Simulation summary

| Formula | Symmetry | System | Method | Remark | Result | measured |
|---|---|---|---|---|---|---|
| barium aluminum tantalate | Fm-3m, cubic | - | GW (G₀W₀@PBEsol) | - | calculated smallest direct gap 5.293 eV | - |
| Sr<sub>2</sub>SnTiO<sub>6</sub> | I4/m, tetragonal | - | HSEsol | - | calculated band gap 4.68 eV | - |
| BaNi<sub>2</sub>As<sub>2</sub> | C2/m, monoclinic | under biaxial strain of -2% in the (001) plane | DFT (LDA) | - | calculated band gap 0.00 eV | unstrained BaNi2As2 (C2/m): band gap = 0 eV (a metal, no gap) |
| MnFePtCo<sub>9</sub> | P3m1, trigonal | - | PET-OMat-S (machine-learned potential) | without LO-TO splitting | highest zone-center phonon frequency 263 cm⁻¹ | - |
| InGaAs<sub>2</sub> | P-4m2, tetragonal | constrained to the InGaP<sub>2</sub> lattice | DFT (LDA) | doubtful: the gap is so narrow that the bands may be crossed or inverted | calculated smallest direct gap 0.098 eV | Ga0.5In0.5As (alloy, F-43m): band gap = 0.72 eV (polycrystal, 300 K, direct, n = 5e16 to 2.5e18 cm-3, photoconductivity) |
| MgZnO<sub>2</sub> | R-3m, rhombohedral | - | PBEsol+D3(BJ) | doubtful: it includes the strain energy of another functional's geometry | energy relative to the Pmn21 structure -67.14 meV/atom | - |
| hexagonal lanthana | P-3m1, trigonal | under biaxial strain of -4.5% in the (11-20) plane | DFT-PBEsol | - | lattice constant a 3.824 Å; lattice constant c 5.764 Å; density 7.096 g/cm³; mean distance to the nearest neighbour 2.370 Å; shortest distance from La to its first shell of neighbours 2.335 Å; longest distance from La to its first shell of neighbours 2.724 Å | unstrained La2O3 (D5_2 type, P-3m1): a = 3.94, c = 6.14 Å; unstrained La2O3 (hexagonal, P-3m1): density = 6.565 g/cm³ |
| Fe<sub>2</sub>CoPd | P4/mmm, tetragonal | -3.6% [001] uniaxial strain | DFT-PBE | - | net magnetic moment 1.91 μB per atom | - |